Calculated properties

Crystal & Symmetry & Case & observed & Method & Result \\
\hline
hexagonal EuNb$_6$Cd$_2$Sn$_4$ & P6/mmm & - & - & PBE+U & cell volume per atom 22 Å3/atom \\
TiPtSe2Te2 & P3m1 & -0.75% biaxial strain in the (0001) plane & - & PBE+D3(BJ) & cell volume per atom 23 Å3/atom \\
trigonal YLuO$_3$ & P3m1 & -1% biaxial strain in the (11-20) plane & - & PBE & a 3.599 angstrom; unit-cell parameter c 5.775 angstrom; mass per unit volume 7.915 g/cc; average distance from each atom to its closest neighbor 2.238 angstrom; minimum first-shell coordination distance d$_{min}$ of O 2.152 angstrom; d$_{max}$ from O to its first coordination shell 2.575 angstrom \\
tetragonal LiSnS$_3$ & P4mm & - & - & PBE & cell volume per atom 26 Å3/atom \\
tetragonal MnCo$_4$Ni$_3$ & P$\bar{4}$m2 & +2% uniaxial strain along [001], other dimensions held & - & PBEsol & average distance from each atom to its closest neighbor 2.448 angstrom; minimum first-shell coordination distance d$_{min}$ of Co 2.425 angstrom; d$_{max}$ from Co to its first coordination shell 2.546 angstrom \\
rutile germanium dioxide & - & +4.5% shear strain between [100] and [001] & unstrained GeO2 (rutile, P42/mnm): band gap 4.68 eV (10 K, optical absorption) & PBE0@PBE & computed bandgap 4.2 eV \\
triclinic AsNbO$_4$ & P$\bar{1}$ & - & - & MACE-MPA-0+D3(BJ) (machine-learned potential) & Hill-averaged shear modulus G$_H$ 39.22 GPa; aggregate Young's modulus Y (VRH) 93.19 GPa; Voigt-Reuss-Hill Poisson ratio ν$_{VRH}$ 0.188; longitudinal sound velocity v$_l$ (polycrystalline) 4.674 km/s; transverse sound velocity v$_t$ of the polycrystalline aggregate 2.897 km/s; Debye temperature from elastic constants 397.2 K \\
orthorhombic GeSi$_3$O$_8$ & Immm & +1.5% biaxial strain in the (001) plane & - & HSE06@PBE & computed smallest valence-to-conduction band gap at the same k-point 5.525 eV \\
Pb2GeS3 & P-3m1 & - & - & SevenNet-l3i5 (machine-learned potential) & lowest optical phonon frequency at Γ (imaginary shown as negative) -74.38 cm-1 \\
B2Al2N3P & Pmm2 & - & - & PBE & computed bandgap 0.0 eV \\
gallium nitride & - & +2% biaxial strain in the (0001) plane, other dimensions held & - & r2SCAN & energy difference ΔE with respect to the unstrained lattice 13.48 meV atom⁻¹; average in-plane stress (tensile positive) 9.055 GPa \\
hexagonal AlC & P6$_3$/mmc & - & - & PBE & cell volume per atom 12 Å3/atom \\